CrH2Sc [Pmmm] / PBEsol / cell volume per atom: 10.0 A^3/atom
Ba2LuNbO6 [Fm-3m] / PBE / cell volume per atom: 15.1 A^3/atom
copper, under an applied pressure of 16 GPa / MEAM (force field) / cell volume per atom: 10.8 A^3/atom; vs lab value: Cu (Fm-3m) at ambient pressure: volume 11.81 Å³/atom (diffraction)
TiTaN2 [P-3m1], at 15 GPa / PBEsol / cell volume per atom: 9.7 A^3/atom